We ran MACE-MPA-0 (machine-learned potential) on Al3 In1 Mo2 Sc1 (Fmm2, #42) and found that its transverse speed of sound in a polycrystal is 3.216 km/s and its elastic Debye temperature is 410.4 K.
We ran r²SCAN+rVV10 on As3 Ga3 Ti10 (P-62m, #189) and found that its density of states within about 0.4 eV of the Fermi level is 0.680 states/eV per atom.
We ran MS2 on Br2 Cl2 F2 K2 Si1 (Fmmm, #69) (remark: doubtful: it includes the strain energy of another functional's geometry) and found that its energy of formation is -2.00 eV/atom.
When a (110)-oriented surface of Ga1 O4 Ta1 (C2/m, #12) (slab thickness = 10.8 Å) is calculated with HSE12s, the electron affinity is 2.77 eV.
When a (100)-oriented surface of Bi1 Ca2 F1 (P21/c, #14) (slab thickness = 8.8 Å) is calculated with BEEF-vdW, the electron affinity is 2.67 eV.
We ran OFR2 on neutral antisite gallium on the gold sublattice (Ga_Au) in Au1 Ga2 La1 (R-3m, #166) (supercell of 32 atoms) and found that its density of states within about 0.4 eV of the Fermi level is 0.449 states/eV per atom.
When As substituting for Te (site 4 of 4) in Pb7SSe2Te4 (P1) (1 in 8) is calculated with DFT-HSE06 (remark: doubtful: it includes the strain energy of another functional's geometry), the substitution energy is 1.45 eV.
When a 2D sheet of In2 S2 Se1 Si1 (P-1, #2) (1L nanosheet) is calculated with r²SCAN+rVV10, the ionization energy is 5.30 eV.
We ran DFT (LDA) on the (001) surface of SnHgS2 (P-1) (9.2 Å film) and found that its ionization energy is 6.34 eV.
When a (11-20)-oriented surface of 1T-PdSe2 (P-3m1, #164) (slab thickness = 7.5 Å) is calculated with DFT-r2SCAN, the work function is 4.84 eV. In the lab, PdSe2 (puckered pentagonal layered, Pbca) shows a work function of 4.88 eV (film, 20 layers, Kelvin probe force microscopy).
We ran SG4 on a (10-10)-oriented surface of Mg1 Pb2 Se3 (P-3m1, #164) (slab thickness = 7.2 Å) and found that its electron affinity is 3.67 eV.
We ran DFT-PBEsol on a (10-10)-oriented surface of Ag5 Cu4 (P-3m1, #164) (slab thickness = 9.6 Å) and found that its density of states within about 0.2 eV of the Fermi level is 0.279 states/eV per atom.
We ran DFT-r2SCAN on a (100)-oriented surface of ordered HgS0.4Te0.6 (I-4m2, #119) (slab thickness = 8.9 Å) (remark: doubtful: the cells may differ in a second way, such as a distortion that only some of them made, so their differences needn't come from the stated change) and found that its ionization energy is 5.23 eV.
We ran optB86b-vdW on a neutral interstitial boron atom (B_i) in Cu2 O8 Sr5 (I4/mmm, #139) (supercell of 45 atoms) (remark: doubtful: the moment doesn't fit the electron count, so bands are partly filled on this k-mesh) and found that its net spin moment of the cell is 0.556 μB and its largest spin moment on one atom is 0.133 μB.
We ran DFT (LDA) on a (010)-oriented surface of Ag1 Hg1 Rb1 Se2 (C2/m, #12) (slab thickness = 4.4 Å) (remark: doubtful: it includes the strain energy of another functional's geometry) and found that its surface energy is 0.44 J/m2.
We ran PBEsol+DMFT on a (001)-oriented surface of As2 Cu1 Mg2 O8 (P-1, #2) (slab thickness = 6.2 Å) and found that its largest lasting moment of a d shell in the paramagnet is 0.862 μB and its largest instantaneous moment of a d shell is 0.940 μB.
When a (001)-oriented surface of Sc3 Se2 Te2 (C2/m, #12) (slab thickness = 13.6 Å) is calculated with HISS (remark: doubtful: it includes the strain energy of another functional's geometry), the surface energy is 0.33 J/m2.
When a (010) film of K2NaGaAs2 (about 7 Å thick, with Rb for the outermost K) is calculated with vdW-DF-cx, the electron affinity is 0.34 eV.
We ran v2-sregTM on iron-site manganese (Mn_Fe) (site 6 of 6) in Co4 Fe6 Ni1 Pd1 (P4mm, #99) (16.7% Mn doping) and found that its density of states within about 0.4 eV of the Fermi level is 0.783 states/eV per atom, its spin polarisation near the Fermi level is -44.55 %, its net spin moment of the cell is 25.15 μB and its largest spin moment on one atom is 3.113 μB.
We ran DFT-r2SCAN on Rh5Si3 (Pbam) and found that its volume is 13.2 Å³/atom.
We ran r²SCAN+D3(BJ) on a 2D sheet of Se4 Te1 V1 (C2/m, #12) (layer count 3) and found that its net moment is 0.18 μB/atom.
We ran r²SCAN+SOC on Nb substituting for Ta in Ta4AlGe (P4/mcc) (1 in 16) and found that its density of states within about 0.4 eV of the Fermi level is 0.547 states/eV per atom.
When zinc-site iridium (Ir_Zn) in cubic spinel ZnGa2O4 (1 out of 4) is calculated with DFT-r2SCAN, the net spin moment of the cell is 3 μB.
When C1 Hf1 N1 Ta1 (P3m1, #156) is calculated with EV93, the calculated band gap is 0.00 eV.
When a neutral Al vacancy (site 2 of 4) in WMoPtAl9 (P312) (36-atom cell) is calculated with optPBE-vdW, the density of states within about 0.4 eV of the Fermi level is 0.483 states/eV per atom.
We ran vdW-DF3-opt1 on a neutral platinum monovacancy (V_Pt) (next to 2 Al, 2 Mo, 2 Nb and 6 Pt) in Al4 Mo2 Nb1 Pt4 (Cm, #8) (supercell of 33 atoms) (remark: doubtful: the average over energy may be far from the value at the Fermi level itself, and can even change the other way) and found that its density of states within about 0.4 eV of the Fermi level is 0.683 states/eV per atom.
When a (100)-oriented surface of In3 Mg1 Y4 (I4/mmm, #139) (slab thickness = 10.5 Å) is calculated with DFT-PBEsol, the surface energy is 1.06 J/m2.
When C1 Ge1 La1 Si1 Ta2 (P4mm, #99) is calculated with DFT-r2SCAN, the volume is 17.9 Å³/atom.
When zirconium-site sodium (Na_Zr) in Ag2 Au2 Mg2 Sc1 Zr1 (P-4m2, #115) (1 out of 4) is calculated with DFT-r2SCAN, the density of states within about 0.4 eV of the Fermi level is 0.508 states/eV per atom.
When Pd1 Sc2 Si2 (P4/mbm, #127) is calculated with DFT-r2SCAN, the volume is 16.9 Å³/atom.
When Pb substituting for Sn in ZrNbSn (I4/mmm) (1 in 10) is calculated with optB88-vdW, the density of states within about 0.4 eV of the Fermi level is 0.599 states/eV per atom.
We ran DFT-r2SCAN on a (101)-oriented surface of Ce1 Co1 Ge1 H1 (P4/nmm, #129) (slab thickness = 10.4 Å) and found that its ionization energy is 4.06 eV.